compound  space group  case  theory  result  experiment
Rb₂SeF₆  Fm-3m  -  HSE  calculated band gap Eg 5.65 eV  -
monoclinic EuI₂  -  -  r2SCAN+rVV10  maximum atomic magnetic moment μ_max 6.94 μB; magnetisation μ0M 0.68 T; lowest energy among non-FM spin configurations, referenced to FM 1 meV per magnetic atom  -
vacancy-ordered double perovskite Rb₂TeCl₆  -  -  r²SCAN  mean atomic volume 30.4 A^3/atom  volume = 29.66 Å³/atom (diffraction)
beta-LuBO₃  -  -  PBEsol, at the ground state's structure  estimated depth of the Ce³⁺ 5d level below the conduction band edge 0.98 eV  -
SrNi  P6₃/mmc  double counting: fixed, kelvin: 600  PBEsol+DMFT at 600 K with a fixed double counting, paramagnetic  DMFT bandgap Eg in the PM phase 0.0 eV; DMFT mass enhancement 1.4; DMFT electronic specific heat coefficient per formula unit 3.8 mJ/(mol K²); max. long-lived local moment mz (DMFT, PM phase) 0.2 μB; largest instantaneous local magnetic moment along one axis from DMFT 0.91 μB  -
Ta₄SbAs₃  C2  spin-unpolarized  r²SCAN  mean atomic volume 18.3 A^3/atom  -
Li₂FeAuAs₂  P-4m2  -  HSE  calculated lowest direct bandgap 0.92 eV  -
NaBa2GdTe4  I-42d  -  r2SCAN+rVV10  mean atomic volume 41.7 A^3/atom  -
CaMgAu₂  Fm-3m  -  r²SCAN  density 9.19 g/cm3; energy relative to the most stable decomposition products 48 meV per atom; atomization energy per atom 3.34 eV per atom; density of states at the Fermi energy 0.41 per eV per atom  -
orthorhombic MnCoSi  Pnma  -  r²SCAN  r2SCAN saturation magnetization μ_0M_s 1.28 T  -
ZrSnSeS₂  Pnma  -  r2SCAN+rVV10  calculated band gap Eg 0.89 eV  -
UIrPN  P4/nmm  -  r²SCAN  enthalpy of formation -1.02 eV per atom  -
NaLuPb  P63/mmc  -  r²SCAN  total magnetic moment per atom 0.00 μB per atom  -
MgTiSn  P4/nmm  no spin  r²SCAN  enthalpy of formation -0.25 eV per atom  -
Sc₂CoNi₃Si₄  P-4m2  -  r²SCAN  G 75 GPa; Young's modulus 193 GPa  -
Eu₂(CN₂)F₂  P-3m1  -  r²SCAN  density 5.48 g/cm3; energy relative to the most stable decomposition products 2 meV per atom; atomization energy per atom 5.62 eV per atom  -
Ba₃Ni₃O₈  P-3m1  -  r2SCAN+U  mean atomic volume 14.7 A^3/atom  -
YFeCoSi₂  P4/nmm  -  r²SCAN  density 5.76 g/cm3; atomization energy per atom 5.23 eV per atom; density of states at the Fermi energy 0.363 per eV per atom  -
LaCd₃Bi₃  R3m  -  r²SCAN  calculated band gap Eg 0.00 eV  -
LuFe₄Sn  F-43m  -  r²SCAN  density 9.14 g/cm3; atomization energy per atom 4.46 eV per atom; density of states at the Fermi energy 0.70 per eV per atom  -
Mg₂ZnP₂  P3m1  start: r²SCAN  G0W0 from r2SCAN  smallest direct quasiparticle gap from G0W0 on top of r2SCAN 2.32 eV; offset of the smallest direct gap above the band gap in G0W0 starting from r2SCAN 0.42 eV  -
LaIr₃Ge₂  P6/mmm  -  r²SCAN  mean atomic volume 17.7 A^3/atom  -
SrO2  I4/mmm  -  r²SCAN  density 4.76 g/cm3; atomization energy per atom 4.58 eV per atom  density = 4.71 g/cm³ (tetragonal, X-ray density)
Pb2CuF6  Cmce  -  r²SCAN  density 7.98 g/cm3; energy relative to the most stable decomposition products -12 meV per atom; atomization energy per atom 3.97 eV per atom  -
LiCeAlGe₂  P3m1  -  GGA-PBE  calculated lowest direct bandgap 0.26 eV  -
PmAg₅Zn  I-4m2  -  r²SCAN  density 9.34 g/cm3; density of states at the Fermi energy 0.344 per eV per atom  -
Zn3Al2Te6  P31m  -  HSEsol  mean atomic volume 29.6 A^3/atom  -
LiAlCrVO₇  P1  -  r2SCAN+U  enthalpy of formation -2.41 eV per atom  -
Ba2Ag3P2I  R-3m  -  GGA-PBE  enthalpy of formation -0.74 eV per atom  -
LuCo₄B₄  P4₂/n  -  r²SCAN  enthalpy of formation -0.44 eV per atom  -
Cr(BF₄)F  C2  -  r2SCAN+rVV10  total magnetic moment per atom 0.00 μB per atom  -
Ca₃AsBr₃  Pm-3m  -  r2SCAN+rVV10  mean atomic volume 29.2 A^3/atom  -